Formula  Space group  Case  Functional  Remark  Result  measured
Co<sub>3</sub>Ge  Pm-3m  -  DFT (PBEsol)  -  magnetic moment 0.39 μB per atom  -
Cs<sub>2</sub>PbBr<sub>4</sub>  C2/m  under biaxial strain of -2% in the (010) plane  DFT-LDA  -  calculated smallest direct gap 2.744 eV  -
TiRu<sub>2</sub>NiAl<sub>2</sub>  Cmmm  in the unit cell of TiRu<sub>2</sub>RhAl<sub>2</sub>  HSE06 hybrid DFT  -  density of states within about 0.2 eV of the Fermi level 0.172 states/eV per atom  -
Cu2ZnGeTe4  I-42m  +1.5% uniaxial strain along [100]  r2SCAN meta-GGA  -  energy relative to the unstrained cell 0.878 meV/atom; uniaxial stress, positive in tension 0.693 GPa  -
In2SnS  I-42d  -1.5% biaxial strain in the (001) plane  PET-OMat-S (machine-learned potential)  -  energy relative to the unstrained cell 2.068 meV/atom; mean in-plane stress, positive in tension -0.694 GPa  -
WAlO<sub>4</sub>  Cmmm  under biaxial strain of -2% in the (001) plane  DFT (PBEsol)  -  volume 9.7 Å³ per atom  unstrained WAlO4 (C2/m): volume = 9.78 Å³/atom (diffraction)
tungstenite (WS<sub>2</sub>)  P6<sub>3</sub>/mmc  -  r2SCAN+D3(BJ)  -  lowest optical phonon at the zone centre (negative if imaginary) 26.02 cm⁻¹; mean lattice thermal conductivity at 300 K 137.0 W/(m K); lattice thermal conductivity across the c axis at 300 K 203.8 W/(m K); lattice thermal conductivity along the c axis at 300 K 3.475 W/(m K); mean lattice thermal conductivity at 300 K with a single isotope of each element 193.3 W/(m K)  thermal conductivity = 53 W/(m K) (bilayer), thermal conductivity = 124 W/(m K) (in the basal plane, 295 K), thermal conductivity = 2.9 W/(m K) (along c, 295 K, frequency-domain thermoreflectance)
LaInF<sub>6</sub>  Fm-3m  -  r2SCAN meta-GGA  -  volume 21.4 Å³ per atom  -
Fe<sub>2</sub>P<sub>2</sub>O<sub>7</sub>  C2/m  -  DFT (PBEsol)  -  formation energy -1.78 eV per atom  -
Mn2GaSi  Cmmm  -  r2SCAN meta-GGA  doubtful  volume 12.5 Å³ per atom  -
NbPdGe  I4/mmm  -  DFT (PBEsol)  -  phonon-limited resistivity at 300 K 52.6 μΩ cm  -
LaYHgZn  F-43m  -  HSE06 hybrid DFT  -  elastic constant C44 32.78 GPa; Poisson's ratio (Hill average) 0.303; longitudinal speed of sound in a polycrystal 3.478 km/s; transverse speed of sound in a polycrystal 1.850 km/s; elastic Debye temperature 205.7 K  -
Ta<sub>2</sub>W<sub>4</sub>Ru  R-3m  -  DFT (PBEsol)  -  volume 15.9 Å³ per atom  -
Ag2CdSnSe2S2  Pm  -  HISS  -  hole mass (harmonic mean over directions) 0.390 m_e; energy of mixing from Ag2CdSnS4 and Ag2CdSnSe4 in the Pm structure 14.35 meV/atom  -
CsK<sub>2</sub>BiF<sub>6</sub>  R3  -  r2SCAN meta-GGA  doubtful  hole mass (harmonic mean over directions) 8.082 m_e  -
W2Re2TeSSe6  Pm  -  r2SCAN+rVV10  -  calculated band gap 0.00 eV  -